Compound, Space group, Case, Method, Remark, Result, measured
Pb11Mg18O40, C2/m, "light: lamp, lifetime: 1, gap: HSE06, bands: semilocal", "HSE06, with r2SCAN's spin-orbit correction", -, theoretical energy gap of the cell's light-absorbing material 1.92 eV, -
Lu2Si2O7, C2/m, -, DFT (r2SCAN), -, crystal density 6.20 g/cm3; signed distance to the hull of all other phases (positive above) -20 meV per atom; atomisation energy per atom 6.89 eV atom⁻¹, "density 6.23 g/cm³ (thortveitite type, monoclinic)"
Mg2SnO4, I4/mmm, -, r2SCAN+rVV10, -, cell volume per atom 11 Å³/atom, -
InBi, Pnnm, -, DFT (PBEsol), -, cell volume per atom 35 Å³/atom, InBi (P4/nmm): volume 29.88 Å³/atom (diffraction)
LaPdSb, F-43m, -, DFT (r2SCAN), -, compression modulus 83 GPa, -
ZrPtGe, Pnma, -, r2SCAN+D4, -, magnetic moment 0.0 μB/atom, -
V4Mn, I4/m, -, DFT (r2SCAN), -, modulus of rigidity 65 GPa; elastic modulus (E) 174 GPa, -
Ti2RuSi, Pmmn, -, DFT (r2SCAN), -, cell volume per atom 15 Å³/atom, -
CaPt3P2F2, C2/m, -, DFT (r2SCAN), -, ΔE_f -1.8 eV atom⁻¹, -
LaRuH6, P2/c, (100) slab, DFT (r2SCAN), perhaps lowered by a distortion, surface formation energy 0.1 J m-2, -
FeTi(BO3)2, P2/c, -, r2SCAN+U, -, ΔE_f -2.6 eV atom⁻¹, -
SrMn2Co2Al2Sn2, P4mm, -, DFT (r2SCAN), not an altermagnet, spin polarisation of the current along its most favourable direction 0.00 %; maximum altermagnetic splitting ΔE_max 0.00 eV; mean altermagnetic spin-splitting energy ⟨ΔE⟩ 0.000 eV, -
MnNi6Ge, Fm-3m, -, DFT (r2SCAN), -, ΔE_f -0.2 eV atom⁻¹, -
BaBiS2F, P4/nmm, -, r2SCAN+rVV10, -, theoretical band-gap energy 1.1 eV, -
PtIn2Te5, C2/m, -, r2SCAN+rVV10, -, ΔE_f -0.3 eV atom⁻¹, -
ScCoGa, P-62m, -, DFT (r2SCAN), -, modulus of rigidity 59 GPa; elastic modulus (E) 148 GPa, -
GdIBr, P63mc, -, r2SCAN+rVV10, the magnetic order is undecided, magnetic moment 2.7 μB/atom, -
MoMn3As3, C2/m, -, r2SCAN+rVV10, -, cell volume per atom 17 Å³/atom, -
Ba6Zr10O11, P4mm, no spin, DFT (r2SCAN), -, ΔE_f -2.3 eV atom⁻¹, -
Au6AlSi, Pmc21, -, DFT (r2SCAN), -, crystal density 14.29 g/cm3; D(E_F) 0.29 per eV per atom, -
La2Sn2O5, P21/m, -, r2SCAN+rVV10, -, crystal density 6.48 g/cm3; signed distance to the hull of all other phases (positive above) 172 meV per atom; atomisation energy per atom 5.92 eV atom⁻¹, -
Sc3Se5, Cmcm, -, r2SCAN+rVV10, -, magnetic moment 0.0 μB/atom, -
CrMoO3, P2/c, (10-1) slab, r2SCAN+U, -, surface formation energy 1.5 J m-2, -
Gd2CuO4, I4/mmm, -, r2SCAN+U, -, crystal density 8.20 g/cm3; signed distance to the hull of all other phases (positive above) 8 meV per atom, -